DFT results

## ZnCdSeTe in Pmm2
GW (G0W0 from PBE) results
theoretical Eg^dir: 1.266 eV

## Al3NP2 in Imm2
HSE06@PBE results
theoretical Eg^dir: 1.069 eV

## akimotoite (MgSiO3) in R-3, at 9 GPa
PBE results
theoretical Eg^dir: 6.464 eV
measured: MgSiO3 (enstatite, Pbca) at ambient pressure: band gap = 8.8 eV (300 K, normal-incidence specular reflectance)

## wurtzite MgSe in P63mc
PBEsol results
theoretical Eg^dir: 2.523 eV
measured: MgSe (zinc blende, F-43m): band gap = 4.05 eV (300 K)

## Ca2Sb in I4/mmm
r²SCAN+D3(BJ) results
remark: doubtful: the gap is so narrow that the bands may be crossed or inverted
theoretical Eg^dir: 0.147 eV

## cubic perovskite potassium metatantalate, at 6 GPa
WC results
theoretical Eg^dir: 2.791 eV
measured: KTaO3 (Pm-3m) at ambient pressure: smallest direct gap = 4.15 eV (295 K, spectroscopic ellipsometry)

## CsAu (caesium auride) in Pm-3m, -1.2% uniaxial strain along [001]
HSE06@PBE results
theoretical Eg^dir: 1.517 eV

## ordered Ga0.5Al0.5N in P3m1, +2.4% biaxial strain in the (0001) plane, other dimensions held
RPBE results
theoretical Eg^dir: 2.295 eV

## rock-salt lithium fluoride, at 4.5 GPa
PBE+D3 results
theoretical Eg^dir: 9.552 eV
measured: LiF (Fm-3m) at ambient pressure: band gap = 13.7 eV (single crystal, optical absorption)

## rock-salt CsF in Fm-3m, -3% biaxial strain in the (001) plane, other dimensions held
PBEsol results
theoretical Eg^dir: 5.423 eV

## berndtite (stannic sulfide) in P-3m1, at 1 GPa
HSE06 results
theoretical Eg^dir: 2.590 eV
measured: SnS2 (CdI2 type, P-3m1) at ambient pressure: smallest direct gap = 2.88 eV (single crystal, forbidden direct transitions, optical absorption)

## cuprite red copper oxide, -1% biaxial strain in the (001) plane
PBEsol results
theoretical Eg^dir: 0.530 eV
measured: unstrained Cu2O (Pn-3m): band gap = 2.17 eV (0 K)

## rutile zinc(II) fluoride, at 16 GPa
GW (G0W0 from PBEsol) results
theoretical Eg^dir: 7.411 eV
measured: ZnF2 (P42/mnm) at ambient pressure: band gap = 7.0 eV

## antiperovskite potassium auride oxide, at 1.5 GPa
LDA results
theoretical Eg^dir: 0.414 eV

## ferroselite (iron diselenide), +1% uniaxial strain along [001]
GW (G0W0 from PBE) results
theoretical Eg^dir: 0.876 eV

## BeWO4 (beryllium tungstate) in F-43m
PBE0@PBE results
theoretical Eg^dir: 7.461 eV

## Sc2InGaN4 in Cmmm
HSE06 results
theoretical Eg^dir: 1.700 eV

## ordered Sn0.5Ge0.5O2 in I-4m2, -1.5% biaxial strain in the (100) plane
PW91 results
theoretical Eg^dir: 2.105 eV

## Ga2AlN3 in P3m1
B3LYP results
theoretical Eg^dir: 4.110 eV
measured: Ga2AlN3 (alloy, P63mc): band gap = 4.09 eV (film, photoluminescence peak)

## GaAl2N3 in I4/mmm, +3% uniaxial strain along [100]
HSE06@PBE results
theoretical Eg^dir: 4.233 eV
measured: GaAl2N3 (alloy, P63mc): band gap = 4.87 eV (film, optical transmittance and reflectance)

## zinc-blende ZnSe in F-43m, at 1 GPa
AM05 results
theoretical Eg^dir: 1.377 eV
measured: ZnSe (zincblende, F-43m) at ambient pressure: band gap = 2.67 eV

## ordered Mg0.5Zn0.5O in P-6m2, -1% biaxial strain in the (0001) plane
HSE06@PBE results
theoretical Eg^dir: 3.874 eV
measured: Mg0.5Zn0.5O (alloy, P63mc): band gap = 4.5 eV (film)

## vacancy-ordered double perovskite caesium hexachloroplumbate(IV) in Fm-3m
optB88-vdW results
theoretical Eg^dir: 1.286 eV

## ordered Ga0.5Al0.5Sb in P-4m2
PBEsol results
theoretical Eg^dir: 0.491 eV